Simulation summary

r2SCAN+rVV10 run on ReW2S5Se, 2D slab finished: magnetization M = 0.10 μB per atom
r2SCAN run on TiFeNaF6 (P321) finished: magnetization M = 0.26 μB per atom
r2SCAN run on spinel ZnFe2O4 (Fd-3m) finished: magnetization M = 0.00 μB per atom
PBE run on Mn3LaAs3 (P6_3/mmc) finished: magnetization M = 0.00 μB per atom
PBE run on nickel titanium (Pm-3m), same cell size and shape as TiPt finished: magnetization M = 0.00 μB per atom
PBE+U run on CrLiCs2F6 (P-3m1) finished: magnetization M = 0.30 μB per atom
PBE run on Y166 (P6/mmm) finished: magnetization M = 0.99 μB per atom
PBE run on SmLa (R-3m), +1.5% uniaxial strain along [1-100], other dimensions held finished: magnetization M = 3.32 μB per atom
LAK run on MnCdSe2 (Cm) finished: magnetization M = 0.00 μB per atom
PW91 run on ZrTi2VN4 (P2/m) finished: magnetization M = 0.10 μB per atom
LDA run on CuCo2 (I4/mcm) finished: magnetization M = 1.10 μB per atom
r2SCAN run on NiNaKF4 (Fmm2), (110) plane strained biaxially by -2% finished: magnetization M = 0.00 μB per atom
PBE run on CaSrCrBiSe6 (F-43m) finished: magnetization M = 0.25 μB per atom
r2SCAN run on CoRuTaTi (P4mm) finished: magnetization M = 0.45 μB per atom
HSEsol run on thiospinel V2CuS4, P = 6 GPa finished: magnetization M = 0.43 μB per atom
PBEsol run on Mn2Ni4HgSi (R-3m) finished: magnetization M = 0.98 μB per atom
HSE06 run on Ti2VS2Se4 (P3m1) finished: magnetization M = 0.12 μB per atom
rev-vdW-DF2 run on chromium disulfide (I-42d) (remark: doubtful: the cells may be in different spin or electronic states, so their differences needn't come from the stated change) finished: magnetization M = 0.66 μB per atom
PBEsol+U run on manganese chromite (F-43m), (001) plane strained biaxially by +1% finished: magnetization M = 0.86 μB per atom; vs measured: MnCr2O4 (Fd-3m): saturation moment per atom 0.1714 μB (net low-temperature moment based on neutron diffraction)
PBEsol run on LaCeLi2Sn2 (P-6m2), on the lattice of LaCeCu2Sn2 finished: magnetization M = 0.12 μB per atom
mBJ run on lithium manganese arsenate (I-4), uniaxial strain ε = +1.6% along [001] finished: magnetization M = 0.71 μB per atom
r2SCAN run on TaTiO4 (P-4m2), same cell size and shape as YTaO4 finished: magnetization M = 0.16 μB per atom
r2SCAN run on Mn2YGe2C (P4/mmm), AFM, alternating (110) planes finished: magnetization M = 0.00 μB per atom
PBEsol run on FeNi (Pmmn), (001) plane strained biaxially by +1% finished: magnetization M = 1.57 μB per atom; vs measured: unstrained Fe0.5Ni0.5 (alloy, Fm-3m): saturation moment per atom 1.65 μB (magnetisation)
PBEsol run on Sn2Fe3Mo3 (Amm2), ε = +2.4% along [001], all other strain components zero finished: magnetization M = 0.88 μB per atom
PBEsol run on corundum V2O3 (R-3c), +3% shear strain between [11-20] and [1-100] finished: magnetization M = 0.44 μB per atom
LDA run on Cu3Co5 (Fmm2), (010) plane strained biaxially by -0.5% finished: magnetization M = 0.94 μB per atom
PBE run on V4CuCaO12 (P-1) finished: magnetization M = 0.06 μB per atom
LDA run on VTi2HfN4 (P2/m) finished: magnetization M = 0.00 μB per atom
PBE+U run on Sr3CoO4F (I4/mcm) finished: magnetization M = 0.00 μB per atom
PBE run on Zn9Cr2Ba (P6/mmm) finished: magnetization M = 0.00 μB per atom
PBEsol run on ordered TiCl1.5Br1.5, 2D slab, strained +1% along both in-plane axes finished: magnetization M = 0.25 μB per atom